DFT results

1. YSc2InAs4 [I4/mmm]: PBE cell volume per atom 22.9 Å^3/atom
2. Hf3TiO8 [P-4m2]: PBEsol D_calc 9.353 g/cc, average distance from each atom to its closest neighbor 2.017 Å, a-axis lattice constant 3.512 Å, lattice constant c 10.24 Å, avg. NN distance at the Ti site (4 neighbors) 1.980 Å
3. layered perovskite KLaTiO4, -1.6% biaxial strain in the (001) plane: PBEsol energy relative to the unstrained structure 4.050 meV atom⁻¹, mean in-plane stress σ_∥ (positive = tensile) -2.792 GPa
4. La3FeAl2O9 [P4/mmm, #123], +1% uniaxial strain along [001]: PET-OMat-S (machine-learned potential) cell volume per atom 11.3 Å^3/atom
5. MgSnTa2O8 [Amm2, #38], +1% biaxial strain in the (010) plane: r2SCAN0 calculated electronic band gap 4.78 eV
6. hexagonal HfB2: r2SCAN formation energy -1.08 eV atom⁻¹ [experimental value: formation enthalpy -80 kcal/mol (298 K)]
7. wurtzite AlSb, -4.5% biaxial strain in the (0001) plane, other dimensions held: PBEsol hole effective mass (harmonic mean over directions) 0.244 mₑ, energy relative to the unstrained structure 54.43 meV atom⁻¹, mean in-plane stress σ_∥ (positive = tensile) -7.194 GPa [experimental value: unstrained AlSb (zincblende, F-43m): hole mass 0.4 m_e (300 K)]
8. GaSBr [Pmmn, #59], -3.6% uniaxial strain along [010], other dimensions held: HSE06@PBE calculated E_g (direct) 2.076 eV
9. Cu2AuAg [Pmm2]: PBE (remark: doubtful: it includes the strain energy of another functional's geometry) formation energy 0.08 eV atom⁻¹
10. InSc2AlN4 [P-4m2, #115]: PET-MAD-S 1.6+D3(BJ) (machine-learned potential) cell volume per atom 13.6 Å^3/atom
11. MnCo3 [P4/mmm]: r2SCAN magnetic moment 0.00 μB per atom [experimental value: Co0.75Mn0.25 (alloy, Fm-3m): saturation moment per atom 0.5 μB (magnetisation)]
12. W2MoS6O3 [Cmmm, #65], at 1 GPa: PBE density of states within about 0.4 eV of the Fermi energy 0.306 states/eV per atom